According to HSE, Se at the O position (Se<sub>O</sub>) (site 2 of 2) in orthorhombic strontium zirconium trioxide [#62] (on 1 of 24 sublattice sites) has a theoretical widest gap near the Fermi level of 4.229 eV and a theoretical gap between filled and empty levels of 4.229 eV.
At the WC level, Pd at the Ti position (Pd<sub>Ti</sub>) in anatase titanium(IV) oxide (dopant: Pd, 10%) shows a theoretical widest gap near the Fermi level of 1.621 eV and a theoretical gap between filled and empty levels of 1.621 eV. As measured, undoped TiO2 (anatase, I41/amd) has a band gap of 3.2 eV.
According to r²SCAN-L, Sn at the Sb position (Sn<sub>Sb</sub>) in Li<sub>3</sub>SbS<sub>4</sub> (lithium tetrathioantimonate) [#121] (on 1 of 8 sublattice sites) has a theoretical widest gap near the Fermi level of 2.307 eV and a theoretical gap between filled and empty levels of 0.000 eV.
According to sX-LDA, Ti at the Hf position (Ti<sub>Hf</sub>) in a sheet of HfS<sub>2</sub> (hafnium(IV) sulfide) (dopant: Ti, 6.25%) has a theoretical widest gap near the Fermi level of 1.403 eV and a theoretical gap between filled and empty levels of 1.403 eV.
At the SCAN level, Br at the F position (Br<sub>F</sub>) in LaSF (lanthanum sulfofluoride) [#62] (on 1 of 8 sublattice sites) shows a theoretical widest gap near the Fermi level of 3.156 eV and a theoretical gap between filled and empty levels of 3.156 eV. In the lab, undoped LaSF (tetragonal, PbFCl type, P4/nmm) shows an optical gap of 3.0 eV (diffuse reflectance).
At the HSE level, a neutral Sn interstitial in Sn12GeSiO16 [P3m1] (30-atom cell) shows a theoretical widest gap near the Fermi level of 2.018 eV and a theoretical gap between filled and empty levels of 0.000 eV.
At the HSE level, a neutral O-site vacancy (V<sub>O</sub>) (next to 3 Sn and 1 Zn) in O3 Sn2 Zn1 [#59] (24-atom supercell) shows a theoretical widest gap near the Fermi level of 0.707 eV and a theoretical gap between filled and empty levels of 0.707 eV.
At the HSE level, a neutral Se-site vacancy (V<sub>Se</sub>) (4-fold site) in Rb2 Se5 [#12] (28-atom supercell) shows a theoretical widest gap near the Fermi level of 1.445 eV and a theoretical gap between filled and empty levels of 0.000 eV.
At the HSE level, a nanosheet of Mo3 S9 Se1 W2 shows a theoretical widest gap near the Fermi level of 2.225 eV and a theoretical gap between filled and empty levels of 2.225 eV.
At the r²SCAN level, Sc2Ge2Se5 [Cm] shows a theoretical widest gap near the Fermi level of 1.041 eV and a theoretical gap between filled and empty levels of 1.041 eV.
According to HISS, Al2 Ca1 O6 Si1 [#9] has a theoretical widest gap near the Fermi level of 7.761 eV and a theoretical gap between filled and empty levels of 7.761 eV.
According to evGW0@r²SCAN, Ca2SCl2 [R-3m] has a theoretical widest gap near the Fermi level of 6.704 eV and a theoretical gap between filled and empty levels of 6.704 eV.
At the r²SCAN level, Li at the Zn position (Li<sub>Zn</sub>) (site 3 of 3) in Mg1 S3 Te1 Zn3 [#6] (dopant: Li, 16.7%) (remark: doubtful: the k-mesh, or the interpolation on it, may be too coarse) shows a theoretical widest gap near the Fermi level of 1.251 eV.
At the DD-r²SCANH level, Ag1 C1 N1 O1 [#63] shows a theoretical widest gap near the Fermi level of 4.232 eV and a theoretical gap between filled and empty levels of 4.232 eV. When it is measured, the optical gap is 4.0 eV (optical).
At the SCAN0 level, a neutral Se vacancy (site 3 of 3) in Cd3Hg2Se5 [Cm] (30-atom cell) shows a theoretical widest gap near the Fermi level of 2.135 eV and a theoretical gap between filled and empty levels of 2.135 eV.
According to HSE, Se at the O position (Se<sub>O</sub>) (site 2 of 3) in O6 Sn5 [#14] (on 1 of 24 sublattice sites) has a theoretical widest gap near the Fermi level of 2.194 eV and a theoretical gap between filled and empty levels of 2.194 eV.
At the HSE level, Pb at the Sn position (Pb<sub>Sn</sub>) in O3 Sn1 Ti1 [#2] (on 1 of 6 sublattice sites) shows a theoretical widest gap near the Fermi level of 3.453 eV and a theoretical gap between filled and empty levels of 3.453 eV. When undoped O3 Sn1 Ti1 (R-3) is measured, the band gap is 1.82 eV (powder, diffuse reflectance).
According to HSE, As1 P1 Ru1 [#10] has a theoretical widest gap near the Fermi level of 0.719 eV and a theoretical gap between filled and empty levels of 0.719 eV. Measurements on As1 P1 Ru1 (phase not stated) find a band gap of 0.8 eV.
According to HSE, Al1 La3 Mn1 S7 [#173] (remark: not the ground state) has a theoretical widest gap near the Fermi level of 2.672 eV, a theoretical gap between filled and empty levels of 2.672 eV and a largest spin moment on one atom of 4.500 μB.
At the r²SCAN level, a neutral Te-on-Ti antisite (Te<sub>Ti</sub>) in Cs1 Te2 Ti1 [#15] (32-atom supercell) shows a theoretical widest gap near the Fermi level of 0.564 eV and a theoretical gap between filled and empty levels of 0.564 eV.
According to GGA-PBEsol, a neutral Ge-site vacancy (V<sub>Ge</sub>) (3-fold site) in GeSe (germanium(II) selenide) [#8] (30-atom supercell) has a theoretical widest gap near the Fermi level of 0.223 eV and a theoretical gap between filled and empty levels of 0.091 eV. In the lab, undoped GeSe (orthorhombic, Pnma) shows a band gap of 1.16 eV.
At the r²SCAN level, Se at the Cd position (Se<sub>Cd</sub>) in CdCN<sub>2</sub> (cadmium carbodiimide) [#166] (on 1 of 8 sublattice sites) shows a theoretical widest gap near the Fermi level of 2.200 eV and a theoretical gap between filled and empty levels of 2.200 eV.
At the r²SCAN+D3(BJ) level, Ca3 Ge1 N3 [#148] (remark: doubtful) shows a theoretical widest gap near the Fermi level of 0.792 eV.
According to rev-vdW-DF2, a neutral Cd-on-Zn antisite (Cd<sub>Zn</sub>) (next to 2 S and 2 Se) in Cd3 S4 Se2 Zn3 [#115] (24-atom supercell) has a theoretical widest gap near the Fermi level of 1.000 eV and a theoretical gap between filled and empty levels of 1.000 eV.
At the PBEsol0 level, N at the O position (N<sub>O</sub>) (site 4 of 8) in Cd1 Ge1 O4 Zn1 [#8] (dopant: N, 12.5%) shows a theoretical widest gap near the Fermi level of 1.997 eV, a theoretical gap between filled and empty levels of 1.997 eV, a net spin moment of the cell of 1 μB and a largest spin moment on one atom of 0.620 μB.
According to r²SCANh, Cd substituting for In (6-fold site) in Ba2In2O5 [Pmm2] (12.5% Cd) (remark: doubtful: the k-mesh, or the interpolation on it, may be too coarse) has a theoretical widest gap near the Fermi level of 0.937 eV, a net spin moment of the cell of 0.500 μB and a largest spin moment on one atom of 0.093 μB. As measured, Ba2In2O5 (Ima2) has an optical gap of 2.94 eV (at an unstated temperature, by diffuse reflectance spectroscopy, on a polycrystal).
According to HSE, Bi3SbO7 [P-1] has a theoretical widest gap near the Fermi level of 3.641 eV and a theoretical gap between filled and empty levels of 3.641 eV. In the lab, it shows a band gap of 2.71 eV (powder, UV-vis diffuse reflectance).
According to HSE06+D3(BJ), a neutral Ga-site vacancy (V<sub>Ga</sub>) (site 2 of 8) in Ga8 S5 Se3 [#1] (32-atom supercell) (remark: doubtful: the moment doesn't fit the electron count, so bands are partly filled on this k-mesh) has a theoretical widest gap near the Fermi level of 1.127 eV, a theoretical gap between filled and empty levels of 0.000 eV, a net spin moment of the cell of 0.500 μB and a largest spin moment on one atom of 0.245 μB.
At the DFT-LDA level, I at the Cl position (I<sub>Cl</sub>) in ThNCl (thorium nitride chloride) [#129] (on 1 of 16 sublattice sites) shows a theoretical widest gap near the Fermi level of 2.392 eV and a theoretical gap between filled and empty levels of 2.392 eV. When undoped ThNCl (P4/nmm) is measured, the band gap is 3.79 eV (UV-vis diffuse reflectance).
At the r²SCAN+rVV10 level, Ba substituting for K (9-fold site) in K3Ni2F7 [I4/mmm] (1 in 6) (remark: not the ground state) shows a theoretical widest gap near the Fermi level of 1.800 eV and a theoretical gap between filled and empty levels of 0.000 eV.
At the HSE level, a neutral Sc-site vacancy (V<sub>Sc</sub>) (site 2 of 3) in In1 N3 Sc2 [#123] (48-atom supercell) shows a theoretical widest gap near the Fermi level of 1.479 eV and a theoretical gap between filled and empty levels of 0.000 eV.
According to HSE06+D3(BJ), Te at the S position (Te<sub>S</sub>) (3-fold site) in As2 Bi4 S3 [#164] (on 1 of 12 sublattice sites) has a theoretical widest gap near the Fermi level of 0.623 eV and a theoretical gap between filled and empty levels of 0.623 eV.